With DFT (PBE), we obtain for Be$_2$ClGaN$_2$ (P-6m2, No. 187) (remark: doubtful) a static dielectric constant of 35.

With DFT-LDA, we obtain for GaP (same cell size and shape as AlP) a static dielectric constant of 13. As measured, unstrained GaP (zincblende, F-43m) has a static permittivity of 11.1 (300 K).

With r2SCAN meta-GGA, we obtain for Ta2O5 (Cmmm) a static dielectric constant of 272. Experimentally, Ta2O5 (phase not stated) has a static permittivity of 25 (bulk material).

With DFT (PBE), we obtain for O$_2$Si (P6$_2$22, No. 180) (+2.4% biaxial strain parallel to (0001), zero out-of-plane strain) a static dielectric constant of 5. Experiment gives unstrained O2Si (amorphous, fused quartz) a static permittivity of 3.9 (at 1 MHz).

Calculations on wurtzite BP (P6$_3$mc, No. 186) (under an applied pressure of 5 GPa) with DFT (PBEsol) yield a static dielectric constant of 9. In the lab, BP (phase not stated) at ambient pressure shows a static permittivity of 11 (zero frequency).

Calculations on HfO$_4$Ti (Pmc2$_1$, No. 26) (biaxial ε$_∥$ = +0.75%, (100) plane) with DFT (PBEsol) yield a static dielectric constant of 15. Experiment gives unstrained HfO4Ti (alloy, Pbcn) a static permittivity of 33 (293 K, dielectric measurement at 1 kHz).

Calculations on F$_6$LiP (R-3, No. 148) (+3% biaxial strain parallel to (0001), zero out-of-plane strain) with DFT (PBE) yield a static dielectric constant of 8.

Calculations on InO$_3$Sc (R32, No. 155) with DFT (PBE) yield a static dielectric constant of 18.

Calculations on Al4P2AsSb (Amm2) with DFT (PBE) (remark: doubtful) yield a static dielectric constant of 12.

Calculations on 4H-SiC (P63mc) with DFT (PBEsol) yield a static dielectric constant of 11. As measured, it has a static permittivity of 9.8 (4H, 300 K).

With r2SCAN meta-GGA, we obtain for HInO$_2$ (Pmn2$_1$, No. 31) a static dielectric constant of 10.

Calculations on cubic perovskite F$_3$KMg with DFT (PBEsol) yield a static dielectric constant of 7. In the lab, it shows a static permittivity of 5.39 (single crystal, infrared reflectivity at room temperature).

Calculations on BaCaHf$_2$O$_6$ (Pmm2, No. 25) (same cell size and shape as BaCaTi$_2$O$_6$) with DFT (PBE) yield a static dielectric constant of 18.

Calculations on tetragonal S$_2$Si (biaxial ε$_∥$ = +0.75%, (001) plane) with DFT-LDA yield a static dielectric constant of 8.

With DFT (PBE), we obtain for FLi (uniaxial strain ε = -0.5% along [001]) a static dielectric constant of 10. In the lab, unstrained FLi (NaCl structure, Fm-3m) shows a static permittivity of 9.3 (single crystal, 298 K).

With DFT (PBEsol), we obtain for AlGa$_3$P$_4$ (P-43m, No. 215) (+2.4% biaxial strain parallel to (001), zero out-of-plane strain) a static dielectric constant of 13.

Calculations on trigonal F$_6$Li$_2$Zr with DFT (PBEsol) yield a static dielectric constant of 9.

With DFT (PBEsol), we obtain for Al$_4$As$_3$P (R3m, No. 160) (biaxial ε$_∥$ = +3%, (0001) plane) a static dielectric constant of 12.

Calculations on C$_5$Ge (P3m1, No. 156) (+2.4% biaxial strain parallel to (0001), zero out-of-plane strain) with DFT (PBEsol) yield a static dielectric constant of 8.

With DFT (PBE), we obtain for tetragonal perovskite O$_3$PbTi (uniaxial strain ∥ [100]: +2.4%, transverse dimensions constant) a static dielectric constant of 35. Measurements on unstrained O3PbTi (perovskite, P4mm) find a static permittivity of 200 (approximate value).

Calculations on rutile GeO2 (P42/mnm) (-3.6% uniaxial strain along [001], other dimensions held) with DFT (PBEsol) yield a static dielectric constant of 13. In the lab, unstrained GeO2 (P42/mnm) shows a static permittivity of 14.5 (single crystal, in the basal plane, infrared reflectance).

Calculations on Ba2SrTi3O9 (P3m1) with DFT (PBE) yield a static dielectric constant of 47.

With DFT (PBE), we obtain for α-AlLiO$_2$ (R-3m, No. 166) (uniaxial strain ε = -1.5% along [0001]) a static dielectric constant of 12.

With DFT (PBE), we obtain for Na2PtO2 (Immm) (+1.5% uniaxial strain along [001]) a static dielectric constant of 10.

Calculations on Mg4SeTe3 (Pm) with r2SCAN meta-GGA yield a static dielectric constant of 7.

Calculations on anatase-type O$_2$Zr (uniaxial strain ε = -1.5% along [001]) with DFT (PBEsol) yield a static dielectric constant of 16. Measurements on unstrained O2Zr (phase not stated) find a static permittivity of 25.

Calculations on rock-salt RbI (Fm-3m) (at 1 GPa) with DFT (PBE) yield a static dielectric constant of 5. Measurements on RbI (NaCl structure, Fm-3m) at ambient pressure find a static permittivity of 5 (350 K).

With DFT (PBEsol), we obtain for MgZn2S2Se (Imm2) a static dielectric constant of 9.

With DFT (PBE), we obtain for BaF$_6$Sn (R-3, No. 148) a static dielectric constant of 5.

With DFT (PBE), we obtain for LiAgF2 (R-3m) (-1% uniaxial strain along [1-100]) a static dielectric constant of 9.

Calculations on wurtzite AlP (P63mc) with DFT (PBE) yield a static dielectric constant of 10. In experiments on AlP (zincblende, F-43m), the static permittivity is 9.8.

With DFT (PBE), we obtain for GeO$_4$Zr (Cmmm, No. 65) (remark: doubtful) a static dielectric constant of 27.